Crystal & Symmetry & Case & Functional & Remark & Result & lab value \\
\hline
ordered In$_{0.25}$Al$_{0.75}$As$_{0.75}$Sb$_{0.25}$ & C2, no. 5 & neutral antisite As on the Al sublattice (As$_{\mathrm{Al}}$) (next to 2 As and 2 Sb), 48-atom cell, from the pure elements & DFT (PBEsol) & - & E$_{form}$ 1.77 eV & - \\
BaAgCrTe$_{3}$ & P2$_{1}$/m, no. 11 & - & DFT (PBEsol) & - & enthalpy of formation -0.65 eV atom⁻¹ & - \\
Sr$_{4}$BiSbO & Cmcm, no. 63 & - & r2SCAN meta-GGA & - & enthalpy of formation -1.78 eV atom⁻¹ & - \\
In$_{5}$Ga$_{2}$P$_{3}$As$_{4}$ & Cm, no. 8 & - & DFT-LDA & - & calculated E$_{gap}$ (HOMO-LUMO) 0.000 eV & - \\
ordered PbS$_{0.5}$Se$_{0.5}$(1 0 0) & Fmmm, no. 69 & 10.6 Å film & r2SCAN+rVV10 & - & ionization energy 4.52 eV & - \\
Tl$_{3}$BO$_{3}$ & P6$_{3}$/m, no. 176 & - & GW (G0W0@r2SCAN) & - & calculated largest energy gap near the Fermi level 2.104 eV; calculated E$_{gap}$ (HOMO-LUMO) 2.104 eV & - \\
MnFe6Al5 & Cmmm & - & r2SCAN meta-GGA & doubtful: it relaxed to a cell whose proportions differ from the given one's by over 8%; without LO-TO splitting & highest phonon wavenumber at q = 0 (without LO–TO splitting) 404 cm^-1 & - \\
Ti$_{5}$NbMo$_{4}$Co$_{2}$ & I4/mmm, no. 139 & - & DFT (PBEsol) & - & electronic DOS in a window of about ±0.4 eV centered on the Fermi energy 0.979 states/eV per atom; spin polarisation near the Fermi level -0.99 %; VRH shear modulus G 51.22 GPa; polycrystalline Young's modulus (Hill) 141.1 GPa; largest on-site spin moment 0.496 μ_B; formation energy referenced to the P4/mmm phases of Ti$_{3}$Mo$_{2}$Co and Nb$_{3}$Mo$_{2}$Co -28.82 meV per atom & - \\
MnFe$_{4}$PtNi$_{4}$(1 1 0) & P4mm, no. 99 & 5.4 Å film & HSE06 hybrid DFT & doubtful: it includes the strain energy of another functional's geometry & surface energy 1.74 J m-2 & - \\
Ti$_{5}$Ru$_{4}$Cu & P4/m, no. 83 & - & DFT (PBEsol) & without LO-TO splitting & highest phonon wavenumber at q = 0 (without LO–TO splitting) 334 cm^-1 & - \\
SnGe$_{8}$Si$_{3}$ & Cm, no. 8 & neutral Ge vacancy (V$_{\mathrm{Ge}}$) (site 6 of 8), 24-atom cell, from the pure elements & N12 & doubtful: it includes the strain energy of another functional's geometry & E$_{form}$ 2.24 eV & - \\
delafossite CuGaO$_{2}$ & - & Cr-for-Cu substitution (Cr$_{\mathrm{Cu}}$), 14.3% Cr & r2SCAN meta-GGA & - & total magnetization of the cell 5 μ_B & - \\
ordered MgSe$_{0.5}$Te$_{0.5}$(11$\bar{2}$0) & R$\bar{3}$m, no. 166 & 6.0 Å film & TASK & - & calculated minimum direct band gap 1.782 eV & - \\
MnRhP & P31m, no. 157 & - & AM05 & - & electronic DOS in a window of about ±0.4 eV centered on the Fermi energy 0.543 states/eV per atom; spin polarisation near the Fermi level -45.22 %; largest on-site spin moment 3.144 μ_B & - \\
delafossite AgAlO$_{2}$ & R$\bar{3}$m, no. 166 & Ni-for-Al substitution (Ni$_{\mathrm{Al}}$), 25% Ni & HSE06 hybrid DFT & - & calculated largest energy gap near the Fermi level 1.687 eV; calculated E$_{gap}$ (HOMO-LUMO) 0.000 eV; total magnetization of the cell 1 μ_B; largest on-site spin moment 1.240 μ_B & undoped AgAlO2 (3-layer polytype, R-3m): band gap = 3.2 eV (powder, diffuse reflectance) \\
Cd2Sn2P3As & C2 & - & r2SCAN meta-GGA & - & enthalpy of formation -0.18 eV atom⁻¹ & - \\